DFT results

With PBE+D3(BJ), we obtain for HgPbSeTe [R3m] an electron effective mass m* of 0.45 m0.
Calculations on orthorhombic tridymite (SiO2) [C2221] (+2% biaxial strain in the (001) plane, other dimensions held) with HSE06 yield a calculated VBM–CBM gap of 7.22 eV. As measured, unstrained SiO2 (quartz, P3121) has a band gap of 9.0 eV (approximate).
Calculations on GeSi₄C [P3m1] ((0001) biaxial strain, ε∥ = +2%, ε⊥ = 0) with PBEsol yield a calculated VBM–CBM gap of 0.00 eV.
With LDA, we obtain for AlGa₂ScIn₂N₆ [Cm] (uniaxially strained by +1% along [001], zero transverse strain) an electron effective mass m* of 0.20 m0.
With PBEsol, we obtain for CuAgS [P4/nmm] (P = 4 GPa) (remark: doubtful) an electronic DOS in a window of about ±0.2 eV centered on the Fermi energy of 0.080 states/eV per atom.
With PET-OMAD-S (machine-learned potential), we obtain for RbW2O6 [Fd-3m] (+1.6% biaxial strain in the (001) plane) a volume of 15.6 Å^3/atom.
With AM05, we obtain for Hf₅C₅O₂ [C2/m] a volume of 11.9 Å^3/atom.
With LDA, we obtain for Pd₆GeSi₂ [P6̄2m] (uniaxially strained by +1.5% along [112̄0], zero transverse strain) a calculated VBM–CBM gap of 0.00 eV.
With revTPSS, we obtain for ordered Sn₀.₂₅Si₀.₇₅O₂ [Cmmm] a calculated VBM–CBM gap of 3.23 eV.
With CHGNet 0.3.0 (machine-learned potential), we obtain for Ba2ZrTiO6 [Fm-3m] (-0.5% uniaxial strain along [111]) a volume of 14.2 Å^3/atom.
Calculations on LiIn [Pm-3m] with MACE-MPA-0 (machine-learned potential) (remark: without LO-TO splitting) yield a highest phonon wavenumber at q = 0 (without LO–TO splitting) of 281 1/cm.
Calculations on AlB₃N₄ [Pmm2] with LDA yield a volume of 9.7 Å^3/atom.
With r2SCAN, we obtain for BaSrMn2O6 [P-6m2] (-2.4% uniaxial strain along [1-100]) (remark: not the ground state) a ⟨ε⊥⟩ of 0.548 %.
With LAK, we obtain for bcc Mo a volume of 16.3 Å^3/atom. In the lab, it shows a volume of 15.58 Å³/atom (diffraction).
With PET-OMAD-S (machine-learned potential), we obtain for PbTi₃ [P6₃/mmc] an E_f of -0.13 eV per atom.
Calculations on Al₂In₄As₅Sb [Cm] with r2SCAN yield an a of 14.13 Å, a b lattice parameter of 4.277 Å, a lattice parameter c of 12.09 Å, a mass density of 5.078 g/cm^3, a ⟨dNN⟩ of 2.538 Å and a β (conventional cell) of 115.3 °.
With PBEsol, we obtain for Sn₃Ni₁₂Sb [Pmm2] an electronic DOS in a window of about ±0.4 eV centered on the Fermi energy of 0.830 states/eV per atom.
With r2SCAN, we obtain for Zn2Cd2SeTe3 [C2] (remark: without LO-TO splitting) a highest phonon wavenumber at q = 0 (without LO–TO splitting) of 196 1/cm.
Calculations on GeSb2Se2Te2 [R-3m] (-1.5% biaxial strain in the (0001) plane) with LDA yield a volume of 25.8 Å^3/atom.
Calculations on a freestanding sheet of MoS₂ (+1.2% in-plane biaxial strain) with PET-OMat-S (machine-learned potential) yield an E(ε) − E(0) of 4.040 meV atom⁻¹ and an average in-plane stress (tensile positive) of 1.806 N/m.
Calculations on In2GaAlS6 [P-6m2] with PBE (remark: without LO-TO splitting) yield a highest phonon wavenumber at q = 0 (without LO–TO splitting) of 419 1/cm.
With rev-vdW-DF2, we obtain for Mo₃WSe₅Te₃ [P3m1] (P = 8 GPa) an a of 3.300 Å, a lattice parameter c of 25.14 Å, a mass density of 8.749 g/cm^3, a ⟨dNN⟩ of 2.562 Å, a shortest Mo–neighbor distance in the first coordination shell of 2.514 Å and a distance from Mo to its farthest first-shell neighbor of 2.689 Å.
With LDA, we obtain for InGe [I4̄m2] an E_f of 0.19 eV per atom.
Calculations on Cd3S2Se [P-3m1] (+0.5% biaxial strain in the (10-10) plane) with PBEsol+SOC yield a density of states at the Fermi level of 0.095 states/eV per atom.